DFT results

Er2Mg (001) surface (space group I4/mmm), film thickness 6.6 Å by PBEsol → largest spin moment on one atom 2.315 μB
O8RuTaTiV (space group Imm2) by HSE06 (remark: doubtful) → largest spin moment on one atom 1.055 μB
BrHIY, neutral Y vacancy in a sheet, periodic cell with 36 atoms by HSE06 (remark: doubtful: differences from other cells or methods may come from unequal k-meshes, smearings or other settings) → largest spin moment on one atom 0.497 μB
BaFe2O6Sr2 (101) surface (space group I4/mmm), film thickness 3.8 Å by HISS (remark: not the ground state) → largest spin moment on one atom 3.951 μB
hexagonal GdInO3, substitutional Pb impurity at the In site, 1 out of 6 by M06-SX (remark: doubtful) → largest spin moment on one atom 6.890 μB
Hf5CrN6 (space group P2/m), neutral N interstitial, 24-atom cell by PBEsol (remark: doubtful: the result may have an error that comes from the set-up or the analysis) → largest spin moment on one atom 1.441 μB
Ca2CrO6Ta (space group C2/m), substitutional Ti impurity at the Cr site, 1 out of 4 by HSE06 (remark: not the ground state; doubtful) → largest spin moment on one atom 2.816 μB
ClSi31 (space group R3m) by WC (remark: doubtful) → largest spin moment on one atom 0.014 μB
Fe2GeO5 (space group Cmcm) by HSE06 → largest spin moment on one atom 4.111 μB
Mn5PtNi6 (space group Pmmm), neutral O interstitial, 24-atom cell by PBEsol (remark: doubtful: the result may have an error that comes from the set-up or the analysis) → largest spin moment on one atom 3.289 μB
LiLa2FeO6 (space group R-3) by TASK (remark: not the ground state) → largest spin moment on one atom 2.796 μB
C35Si34Zn (space group R3) by optPBE-vdW (remark: doubtful: the moment doesn't fit the electron count, so bands are partly filled on this k-mesh) → largest spin moment on one atom 0.143 μB
F6GaRu (space group R-3) by BLYP → largest spin moment on one atom 0.842 μB
F2MnO6S2 (space group P-3) by r2SCAN+rVV10 → largest spin moment on one atom 4.437 μB
Cs4SSe (space group R-3m), substitutional N impurity at the S site, 1 out of 4 by r2SCAN (remark: doubtful) → largest spin moment on one atom 0.978 μB
CoCsK2O2 (space group I4/mmm) by r2SCAN → largest spin moment on one atom 1.753 μB
Ni2AsPO8 (space group Imm2) by WC → largest spin moment on one atom 0.835 μB
CsHNaP (space group P3m1), substitutional Mg impurity at the Na site, 1 out of 9 by HSE06 (remark: doubtful: the result may have an error that comes from the set-up or the analysis) → largest spin moment on one atom 0.065 μB
Mg5O6Zn (space group P4/mmm), substitutional Ag impurity at the Zn site, 1 out of 4 by HLE17 → largest spin moment on one atom 0.260 μB
inverse spinel CuGa2O4 (space group Imma) by r2SCAN+D4 → largest spin moment on one atom 0.695 μB
Hf3VO8 (space group C2/m) by TASK → largest spin moment on one atom 1.101 μB
ErKTe2 (11-20) surface (space group R-3m), film thickness 4.4 Å by BEEF-vdW → largest spin moment on one atom 2.632 μB
CrNa2O4Sc (space group P2/m) by AK13 → largest spin moment on one atom 2.955 μB
Ca3MnNiO6 (space group R-3c) by r2SCAN (remark: not the ground state; doubtful: two programs disagree under PBEsol) → largest spin moment on one atom 2.758 μB; vs lab value: ordered moment 2.2 μB (for Mn, neutron powder diffraction)